First-principles data

1. trigonal Ga3InS2Se2 (P3m1): PBE+D3(BJ) calculated energy band gap 0.75 eV
2. Pd3Au (Pm-3m), on the lattice of Ag3Au: DFT (PBE) calculated energy band gap 0.00 eV
3. spinel cadmium gallate: DFT (PBEsol) calculated energy band gap 1.70 eV; vs lab value: band gap 3.5 eV (powder, diffuse reflectance)
4. CuCr2S2Te2 (Cm): DFT (r2SCAN) calculated energy band gap 0.00 eV
5. cubic BaO6SrZr2 (Fm-3m), pressure: 4 GPa: HSE06@PBE calculated energy band gap 5.20 eV
6. OsAgS3 (R3c), +2% biaxial strain in the (0001) plane: DFT (r2SCAN) calculated energy band gap 0.00 eV
7. monoclinic GaInO3 (Cm), under uniaxial strain of +1.6% in the [001] direction: DFT (PBE) calculated energy band gap 1.20 eV; vs lab value: unstrained GaInO3 (β-Ga2O3 type, C2/m): band gap 3.3 eV (approximate)
8. Cd2Hg3ZnTe6 (P3m1), P3m1 order with 10% unlike pairs: DFT (r2SCAN) (remark: doubtful: the gap is so narrow that the bands may be crossed or inverted) calculated energy band gap 0.05 eV
9. trigonal Ge2InTe5Y (P3m1): HSE06@PBE calculated energy band gap 0.47 eV
10. TaNbW2Mo2 (Amm2): DFT (LDA) calculated energy band gap 0.00 eV
11. cubic HfPtSi (F-43m), under uniaxial strain of +3% in the [001] direction: rev-vdW-DF2 calculated energy band gap 1.17 eV
12. FeB-type hafnium monosilicide, ε_biax = -3% in the (001) plane: DFT (PBE) calculated energy band gap 0.00 eV
13. Ba2LaAu3O6 (P4/mmm): PW91 calculated energy band gap 0.00 eV
14. α-nickel monosulfide (P63/mmc), ε = +2% along [1-100], all other strain components zero: DFT (LDA) calculated energy band gap 0.00 eV; vs lab value: unstrained NiS (hexagonal NiAs-type, low-temperature phase, P63/mmc): band gap 0.15 eV (single crystal, optical reflectivity)
15. orthorhombic Be2Br6Zn (C222): HSE06@PBE calculated energy band gap 4.87 eV
16. S5Se3Sn4, sheet: HSE06@PBE calculated energy band gap 1.68 eV
17. ZnSnO3 (R32), at 15 GPa: DFT (LDA) calculated energy band gap 1.48 eV; vs lab value: ZnSnO3 (phase not stated): band gap 3.5 eV (1e+20 carriers per cm³)
18. orthorhombic hafnium orthosilicate (HfSiO4) (Cmmm): GW (G0W0@PBE) calculated energy band gap 3.67 eV; vs lab value: HfSiO4 (amorphous): band gap 6.0 eV
19. Ge3Si3N8 (Pm), +1.2% biaxial strain in the (100) plane: HSE06@PBE calculated energy band gap 4.25 eV
20. monoclinic La2LiO6Ru (P21/c), ε_biax = -0.75% in the (010) plane: HSE06@PBE calculated energy band gap 2.19 eV
21. Ru4Ge3Si (R3), -1% biaxial strain in the (0001) plane: PBE0@PBE (remark: doubtful: the step to a band edge, which was taken from another method's bands, may not hold here) calculated energy band gap 0.75 eV
22. triclinic AsP2Sb (P1): DFT (PBE) calculated energy band gap 0.00 eV
23. monoclinic HfO5W (Pc), [010]–[100] shear strain: +3%: DFT (PBE) calculated energy band gap 0.91 eV
24. rhombohedral CaF2I2Mg (R-3m): HSE06@PBE calculated energy band gap 4.27 eV
25. orthorhombic GeSi (Pmma), ε_biax = -1% in the (100) plane: HSEsol calculated energy band gap 0.90 eV; vs lab value: Si0.5Ge0.5 (alloy, amorphous): optical gap 1.43 eV (film, hydrogenated a-Si,Ge:H, about 50 at.% Ge, magnetron sputtered, Tauc plot)
26. CuPt-ordered AsGa2P (R3m): HSE03 calculated energy band gap 1.72 eV; vs lab value: GaP0.5As0.5 (alloy, F-43m): band gap 2.05 eV
27. WMoN2 (P3m1): LDA (VWN) calculated energy band gap 0.00 eV
28. WMoS4, sheet: MS2 calculated energy band gap 1.77 eV
29. Al2NP (P3m1), -2% biaxial strain in the (0001) plane: B3LYP calculated energy band gap 0.75 eV
30. Sb2AsPSe8, sheet: DFT (r2SCAN) calculated energy band gap 0.75 eV
31. rhombohedral BaHfN2 (R3m), ε_biax = -2.4% in the (0001) plane: DFT (PBEsol) calculated energy band gap 1.66 eV; vs lab value: unstrained BaHfN2 (P4/nmm): band gap 2.17 eV (polycrystal, optical absorption edge)
32. tetragonal MgO2Zn (P4/mmm), under uniaxial strain of -1.5% in the [110] direction: DFT (PBE) calculated energy band gap 1.56 eV; vs lab value: Mg0.5Zn0.5O (alloy): band gap 4.5 eV (film, metastable solid solution)